Calculated properties

| compound | space group | system | functional | remark | result | measured |
|---|---|---|---|---|---|---|
| Ta8CuAu3 | No. 47 | compare: mixture | RPBE | - | RPBE equilibrium volume 17.84 Å³/atom; E_form (GGA-RPBE) -0.063 eV/atom | - |
| WB6O12 | R-3 | compare: mixture | RPBE | - | RPBE equilibrium volume 12.00 Å³/atom; E_form (GGA-RPBE) -2.168 eV/atom | - |
| ZrRh3Au2 | No. 164 | compare: mixture | RPBE | - | RPBE equilibrium volume 16.69 Å³/atom; E_form (GGA-RPBE) -0.426 eV/atom | - |
| Sm3Ru4Ge13 | No. 223 | compare: mixture | RPBE | 4f levels left out | RPBE equilibrium volume 19.27 Å³/atom; E_form (GGA-RPBE) -0.408 eV/atom | volume 18.32 Å³/atom (diffraction) |
| Nd3Ru4Ge13 | No. 223 | compare: mixture | RPBE | 4f levels left out | RPBE equilibrium volume 19.53 Å³/atom; E_form (GGA-RPBE) -0.400 eV/atom | - |
| TaW2Pd | P4/nmm | compare: mixture | RPBE | - | RPBE equilibrium volume 16.62 Å³/atom; E_form (GGA-RPBE) -0.185 eV/atom | - |
| Zr21Si6C6N22 | No. 164 | compare: mixture | RPBE | - | RPBE equilibrium volume 11.97 Å³/atom; E_form (GGA-RPBE) -1.214 eV/atom | - |
| ScCuSb | No. 156 | compare: mixture | RPBE | - | RPBE equilibrium volume 20.31 Å³/atom; E_form (GGA-RPBE) -0.561 eV/atom | - |
| SrCu2O2 | No. 141 | compare: mixture | RPBE | - | RPBE equilibrium volume 15.85 Å³/atom; E_form (GGA-RPBE) -1.271 eV/atom | - |
| KCrP | No. 129 | compare: mixture | RPBE | - | RPBE equilibrium volume 30.17 Å³/atom; E_form (GGA-RPBE) -0.372 eV/atom; maximum local magnetic moment (RPBE) 2.16 μB | - |
| Pt3Rh6Se16 | No. 10 | compare: mixture | RPBE | - | RPBE equilibrium volume 21.97 Å³/atom; E_form (GGA-RPBE) -0.297 eV/atom | - |
| LuMg2 | No. 63 | compare: structure | RPBE | - | RPBE equilibrium volume 25.82 Å³/atom; E_form (GGA-RPBE) -0.020 eV/atom; maximum local magnetic moment (RPBE) 0.00 μB | - |
| Pt5Ga3 | Cmmm | compare: mixture | RPBE | - | RPBE equilibrium volume 15.60 Å³/atom; E_form (GGA-RPBE) -0.541 eV/atom | volume 14.74 Å³/atom (diffraction) |
| Ta2Au6Al | No. 12 | compare: mixture | RPBE | - | RPBE equilibrium volume 17.81 Å³/atom; E_form (GGA-RPBE) -0.136 eV/atom | - |
| BiZn2Ta3O12 | No. 113 | compare: mixture | RPBE | - | RPBE equilibrium volume 12.55 Å³/atom; E_form (GGA-RPBE) -1.946 eV/atom | - |
| Y5Cu4Sb3 | No. 164 | compare: mixture | RPBE | - | RPBE equilibrium volume 24.93 Å³/atom; E_form (GGA-RPBE) -0.679 eV/atom | - |